With r2SCAN+D3(BJ), we obtain for Kr [P6<sub>3</sub>/mmc] (at 2 GPa) a calculated smallest direct gap of 8.235 eV. As measured, Kr (Fm-3m) at ambient pressure has a band gap of 11.6 eV (exciton series limit in absorption and reflection).